Calculated properties

| compound | symmetry | case | functional | remark | result | experimental value |
|---|---|---|---|---|---|---|
| Gd3ZnO | Pm-3m, #221 | - | r2SCAN | - | maximum local magnetic moment 6.97 μB; saturation magnetic polarisation Js 0.00 T; absolute DOS spin polarization at EF 0.00 %; energy advantage of parallel spin alignment over the best alternative arrangement -16 meV per magnetic atom | - |
| Cs2HgCd2Te3S | C2, #5 | - | r2SCAN | - | cell volume per atom 38 Å3/atom | - |
| CaNiH3 | Pm-3m, #221 | - | r2SCAN | - | modulus of rigidity 61 GPa; E-modulus 151 GPa | - |
| Ca3SiO4Br2 | P-1 | - | HSE06 | - | computed band-gap energy 5.8 eV | - |
| Si3C2 | R3m, #160 | - | r2SCAN+rVV10 | - | bulk modulus 180 GPa | - |
| Tl3VSe4 | Pnma, #62 | (010) surface | r2SCAN | - | surface energy γ 0.1 J/m² | - |
| Bi2In2Ga3SnO11 | P3m1, #156 | (10-10) surface | r2SCAN | perhaps lowered by a distortion | surface energy γ 0.4 J/m² | - |
| CsNa2Sn2Cl7 | Fmm2 | - | r2SCAN | - | cell volume per atom 30 Å3/atom | - |
| LaZnAlP2O | P6_3mc, #186 | - | HSE06 | - | lattice thermal conductivity along the most conductive direction at 300 K from the Boltzmann transport equation with HSE06 10.86 W/(m·K) | - |
| ordered AgInTe1.5Se0.5 | C2, #5 | - | HSE06 | - | computed lowest direct bandgap 0.95 eV | - |
| Ba4YBi2NbO12 | P2/m, #10 | gap: G0W0 | derived from the Bethe-Salpeter equation (on r2SCAN's bands, from G0W0's gap), with any spin-orbit correction | - | spin-orbit-corrected transition energy of the lowest dipole-allowed exciton 2.36 eV | - |
| MgCu4P2 | P4_2/mnm, #136 | wavelength: 633, thickness: 10 | r2SCAN, for the best-conducting or the mean polarisation | above a zero of ε1 at 0.93 eV that is too damped to count | energy of the lowest-lying plasmon mode for the most conducting or the mean polarization 17.35 eV | - |
| wilkmanite (trinickel tetraselenide) | C2/m, #12 | - | r2SCAN+rVV10 | - | a-axis plasma energy ħω_p 3.36 eV; unscreened plasma frequency along b 3.25 eV; plasma frequency for light polarized along c 3.63 eV; largest principal plasma frequency 3.63 eV | - |
| ordered Sr0.5Ca1.5AlGeO6 | P-4m2, #115 | (210) surface | r2SCAN+rVV10 | - | surface energy γ 1.2 J/m² | - |
| Se8S | C2, #5 | - | r2SCAN | - | modulus of rigidity 7 GPa; E-modulus 18 GPa | - |
| Li2MgNb4O8 | P2/m, #10 | - | GLLB-SC | - | computed difference between the direct and fundamental band gaps (GLLB-SC) 0.00 eV | - |
| CuMgV2O7 | P2/c, #13 | - | r2SCAN+U | - | ω_max(Γ) without LO-TO splitting 1003 cm^-1; strongest IR peak intensity normalized to the sum of all IR intensities 25 %; IIR of the most intense line 2838 km/mol per formula unit; total integrated infrared absorption intensity per unit volume 83.85 km/mol per Å³; position of the strongest IR band 698 cm^-1 | - |
| antimony trioxide (Sb2O3) | P4_2/nmc, #137 | - | r2SCAN | - | computed lowest direct bandgap 2.37 eV | Sb2O3 (Pccn): optical gap 3.32 eV (taking the transition as direct, at an unstated temperature, by diffuse reflectance, on a powder) |
| iron diantimonide (FeSb2) | Pnnm, #58 | - | r2SCAN | - | formation enthalpy 0.1 eV per atom | formation enthalpy -15.1 kJ/mol (298 K) |
| LuCo4Sn3Sb9 | R3, #146 | - | r2SCAN+rVV10 | - | formation enthalpy -0.2 eV per atom | - |
| VB3 | R-3m, #166 | (01-15) surface | r2SCAN | - | work function Φ 3.9 eV | - |
| Bi2TiO5 | Cmc2_1, #36 | (110) surface | r2SCAN | - | surface energy γ 0.8 J/m² | - |
| CoNiBe2 | P4/mmm, #123 | - | r2SCAN | - | lowest principal value of ρe-ph at 300 K from the r2SCAN functional 5.78 μΩ cm | - |
| Zn(OH)2·H2O | P31c | - | HSE06 | - | computed lowest direct bandgap 5.08 eV | - |
| Li5Cu12Al12 | I-43m | - | r2SCAN, from the Fermi surface | - | average plasma frequency 3.42 eV | - |
| Al3CrS6 | R3, #146 | - | r2SCAN | - | bulk modulus 79 GPa | - |
| TiVAl4B12 | P6/mmm, #191 | - | r2SCAN | - | formation enthalpy -0.3 eV per atom | - |
| Cs2AuH2I | P4/mmm, #123 | (113) surface | r2SCAN+rVV10 | - | surface energy γ 0.2 J/m² | - |
| Ba4O3 | R-3m, #166 | (0001) surface | r2SCAN+rVV10 | - | work function Φ 3.5 eV | - |
| MgCu2Si2 | I4/mmm | - | PBEsol | - | formation enthalpy -0.1 eV per atom | - |
| Ba2Ta5Nb9WO32 | P1, #1 | gap: HSE06, wavelength: 248, period: 100, width: 30, height: 150 | r2SCAN with the gap of HSE06, with independent particles | - | film refractive index at 248 nm 3.01; film extinction coefficient at 248 nm 0.56 | - |
| ZrAuTl | F-43m, #216 | - | G0W0 with spin-orbit coupling | - | computed band-gap energy 0.4 eV | - |